RPBE gives a (10-10)-oriented surface of delafossite CuInO2 (#166) (3.9 Å film) a work function Φ of 5.41 eV.

DFT (PBEsol) predicts that a neutral As vacancy in beta-BaZn2As2 (I4/mmm) (25-atom cell) (remark: doubtful) has an electronic DOS in a window of about ±0.4 eV centered on the Fermi energy of 0.162 states/eV per atom.

DFT (PBEsol) predicts that In4GaB3Al2Sb10 (#5) has an energy of mixing ΔE_mix (reference states: In2Ga2AlSb5 and In2B2AlSb5, both in space group C2221) of -15.88 meV/atom.

DFT (PBE) gives the (11-20) surface of InGaTe2 (R-3m) (6.4 Å film) an electronic DOS in a window of about ±0.2 eV centered on the Fermi energy of 0.304 states/eV per atom.

DFT (PBEsol) gives the neutral Va_Hf defect in HfC (#139) (under +1% of biaxial strain in the (001) plane, 32-atom cell) an electronic DOS in a window of about ±0.4 eV centered on the Fermi energy of 0.249 states/eV per atom.

AM05 gives InGaPSb (#25) a computed occupied-unoccupied gap of 0.000 eV.

DFT (PBE) predicts that a (10-10)-oriented surface of PtPdSi (#189) (11.2 Å film) has a nearest-neighbor distance averaged over all atoms of 2.430 Å, a distance between the top and bottom atomic planes of the slab of 9.690 Å and a shortest interatomic contact of 2.351 Å.

DFT (PBEsol) predicts that the Ni_Fe defect (15-fold site) in barringerite (Fe2P) (16.7% Ni) has an a of 5.729 Å, a cell parameter along the c axis of 3.387 Å, an average distance from the impurity site to the 15 nearest atoms of 2.654 Å and a ΔV/V (per-atom volumes) of -0.041 %.

DFT-LDA gives a (100)-oriented surface of monoclinic CoGe (#12) (11.4 Å film) a work function Φ of 4.34 eV.

DFT-LDA predicts that the neutral Va_Ta defect in C15 TaV2 (#227) (24-atom cell) has an electronic DOS in a window of about ±0.4 eV centered on the Fermi energy of 1.210 states/eV per atom.

DFT (PBE) predicts that a (001)-oriented film of BaLa2HfO6 (about 9 Å thick (on the ordered crystal's own axes), with Bi for the outermost La) has an E_vac − E_VBM of 5.24 eV.

DFT (PBE) predicts that Rb2SnBr3Cl3 (#42) has a mean high-frequency relative permittivity of 2.978 and a static refractive index n(0) averaged over directions of 1.726.

DFT (PBE) gives the In_Mg defect in MgFeB4 (#191) (1 in 4) an electronic DOS in a window of about ±0.4 eV centered on the Fermi energy of 0.424 states/eV per atom, a spin polarization near the Fermi level of -18.38 %, a total magnetization of the cell of 10.2 μ_B and a maximum site-projected spin moment of 2.284 μ_B.

HSE06@PBE predicts that a (100)-oriented surface of t-HfO2 (9.0 Å film) has an E_vac − E_VBM of 6.23 eV.

LAK predicts that CdSb (Pbca) (remark: doubtful: it includes the strain energy of another functional's geometry) has an E_f of -0.12 eV/atom. In the lab, it shows a formation enthalpy of -14.4 kJ/mol (298 K).

r2SCAN+rVV10 predicts that ScGe2SbTe5 (#156) has a computed widest band gap in the vicinity of the Fermi level of 0.428 eV and a computed occupied-unoccupied gap of 0.428 eV.

PW91 predicts that the (110) surface of InLiO (P4/mmm) (6.4 Å film) has a work function Φ of 3.85 eV.

DFT-LDA gives the neutral Va_V defect in orthorhombic V2O5 (#59) (28-atom cell) a total magnetization of the cell of 1 μ_B and a maximum site-projected spin moment of 0.583 μ_B.

DFT (PBEsol) gives the neutral Te_i defect in HgZnSeTe (#160) (28-atom cell) a maximum change in position of a host atom of 2.376 Å.

PET-OMat-S (machine-learned potential) gives HfTiSi2Ge2 (#3) an elastic Debye temperature θD of 440.4 K.

r2SCAN+D4 predicts that a neutral Te vacancy (site 4 of 6) in Bi3SbTe6 (Cm) (30-atom cell) has a computed widest band gap in the vicinity of the Fermi level of 0.387 eV and a computed occupied-unoccupied gap of 0.387 eV.

HSE03 predicts that a (11-20)-oriented surface of Ga4AlP5 (#160) (7.7 Å film) has a computed Eg of 1.74 eV.

r2SCAN meta-GGA gives a (11-20)-oriented surface of SnGeSSe (#160) (8.0 Å film) a surface energy γ of 0.19 J m-2.

HSE06@PBE predicts that the neutral Va_Se defect (site 4 of 4) in WSSe (#6) (24-atom cell) has a computed widest band gap in the vicinity of the Fermi level of 0.907 eV and a computed occupied-unoccupied gap of 0.907 eV. Measurements on WSSe (P3m1) find an optical gap of 1.89 eV (film, 1 layer, 4 K, reflectance contrast and photoluminescence).